CoMnO2 (Pmn21) by r²SCAN+U -> maximum magnetic moment on an individual atom 3.97 μB, net magnetization 0.00 T, lowest energy among non-FM spin configurations, referenced to FM -99 meV per magnetic atom
TiFeSi (Pnma) by r2SCAN meta-GGA -> maximum magnetic moment on an individual atom 2.21 μB, net magnetization 0.58 T, Fermi-level spin polarization magnitude 48 %, lowest energy among non-FM spin configurations, referenced to FM 23 meV per magnetic atom
Cu(OH)F (Pc) by r²SCAN+rVV10 -> maximum magnetic moment on an individual atom 0.68 μB, net magnetization 0.00 T, lowest energy among non-FM spin configurations, referenced to FM -30 meV per magnetic atom
monoclinic EuO(OH) by r²SCAN+rVV10 (remark: the magnetic order is undecided) -> maximum magnetic moment on an individual atom 5.95 μB, net magnetization 0.00 T, lowest energy among non-FM spin configurations, referenced to FM 0.0 meV per magnetic atom
IrO2F2 (I41md) by r2SCAN meta-GGA -> maximum magnetic moment on an individual atom 0.67 μB, net magnetization 0.00 T, lowest energy among non-FM spin configurations, referenced to FM -93.9 meV per magnetic atom
Mn2O3 (C2/c) by r²SCAN+U -> maximum magnetic moment on an individual atom 3.29 μB, net magnetization 0.00 T, lowest energy among non-FM spin configurations, referenced to FM -24.1 meV per magnetic atom; vs experiment: Mn2O3 (Pbca): ordered moment 4.2 μB (for Mn, 2 K, neutron powder diffraction)
CaMn2As2 (P-3m1) by r2SCAN meta-GGA -> maximum magnetic moment on an individual atom 4.05 μB, net magnetization 0.00 T, lowest energy among non-FM spin configurations, referenced to FM -329.1 meV per magnetic atom
Cs2RbMnO4 (P21/m) by r²SCAN+U (remark: the magnetic order is undecided) -> maximum magnetic moment on an individual atom 1.54 μB, net magnetization 0.00 T, lowest energy among non-FM spin configurations, referenced to FM 0.0 meV per magnetic atom